DFT results

Compound & Space group & Case & Method & Remark & V/N [Å³/atom] & experiment \\
\hline
trigonal ScIn5N6 & P3m1, trigonal & - & PET-MAD-S 1.6 (machine-learned potential) & - & 15.4 & - \\
K4NiP2S8 & P-1 & - & HSE06 & - & 27.1 & - \\
monoclinic strontium metavanadate & C2/m, monoclinic & - & GAM & - & 16.7 & SrV2O6 (Pnma): volume 12.49 Å³/atom (diffraction) \\
tetragonal Rh3PtAl4 & P4/mmm, tetragonal & - & PBEsol & - & 13.4 & - \\
rhombohedral Ge2SiN4 & R3m, rhombohedral & - & r2SCAN & - & 9.3 & - \\
La2P & Pnnm & - & PET-OMat-S (machine-learned potential) & - & 33.3 & - \\
cubic ScHfMo4 & F-43m, cubic & - & PBEsol & - & 17.6 & - \\
tetragonal RbMgAs & P4/nmm, tetragonal & - & PBEsol & - & 28.2 & - \\
Ta3Ga4 & Immm & - & PBEsol & - & 15.9 & - \\
α-SrSiO3 & C2/c & - & MACE-MPA-0 (machine-learned potential) & - & 15.5 & volume 14.92 Å³/atom (293 K, diffraction) \\
trigonal InAl2AsSb2 & P3m1, trigonal & - & HSE06 & - & 29.0 & - \\
m-zirconium(IV) oxide & - & - & r2SCAN & doubtful: two programs disagree under PBEsol & 11.8 & volume 11.72 Å³/atom (diffraction) \\
tetragonal PbGeP2 & I-42d, tetragonal & - & r2SCAN & - & 24.0 & - \\
trigonal Al3AsSb2 & P3m1, trigonal & - & BLYP & - & 29.7 & - \\
MgS & F-43m & - & LAK & - & 22.7 & MgS (Fm-3m): volume 17.61 Å³/atom (diffraction) \\
LaPdGe2Si & I4mm & +1% biaxial strain in the (100) plane & HISS & - & 19.5 & - \\
tetragonal LiZnNO4 & I-4, tetragonal & - & SevenNet-l3i5+D3(BJ) (machine-learned potential) & - & 10.7 & - \\
monoclinic AlBiO2 & C2/m, monoclinic & - & r2SCAN & - & 13.7 & - \\
Ruddlesden-Popper dibarium stannate & - & - & r2SCAN & - & 16.5 & volume 16.17 Å³/atom (diffraction) \\
tetragonal Ir5Pt & P4/mmm, tetragonal & - & MS-B86bl & - & 14.1 & - \\
orthorhombic Mo2Ru2CoIrSi6 & Fmm2, orthorhombic & - & HSE06 & - & 14.9 & - \\
monoclinic Ba2MgAgAu4Zn4 & C2/m, monoclinic & - & r2SCAN+rVV10 & - & 21.9 & - \\
rhombohedral MgGe2 & R-3m, rhombohedral & - & LDA & - & 20.0 & - \\
rhombohedral Ag5Sn & R32, rhombohedral & - & HSE12 & - & 18.6 & - \\
Hf3ZrC4 & Pmmm & - & PBEsol & - & 12.3 & - \\
tetragonal B2NAs & I-42d, tetragonal & - & WC & - & 9.3 & - \\
AgCd2GaSe4 & I-42m & - & HSE06 & - & 27.1 & - \\
orthorhombic MgMn2NAs & Cmcm, orthorhombic & - & PBEsol & - & 11.9 & - \\
hexagonal MnFe & P-6m2, hexagonal & - & PBEsol & - & 10.0 & - \\
YPd4CuGa2 & P4/mmm & - & PET-OMAD-S (machine-learned potential) & - & 15.3 & - \\
La3SeS2 & P-3m1 & - & PET-OMAD-S (machine-learned potential) & - & 25.5 & - \\
cubic Fr2PdH6 & Fm-3m, cubic & at 2 gigapascals & optB86b-vdW & - & 18.3 & - \\